{"compound": "K2CuCl4 (potassium copper chloride)", "space_group": "P4/mmm", "method": "PBEsol", "remark": "not the ground state", "average volume per atom [Å3/atom]": 28.6}
{"compound": "spinel MgRh2O4", "method": "PBEsol", "average volume per atom [Å3/atom]": 11.1, "lab value": "volume = 11.08 Å³/atom (diffraction)"}
{"compound": "B2 NiAl", "system": "P = 4 GPa", "method": "PBE", "average volume per atom [Å3/atom]": 11.8, "lab value": "NiAl (Pm-3m) at ambient pressure: volume = 11.96 Å³/atom (diffraction)"}
{"compound": "TaNbO5 (tantalum niobium oxide)", "space_group": "Pm", "method": "PBEsol", "average volume per atom [Å3/atom]": 13.7}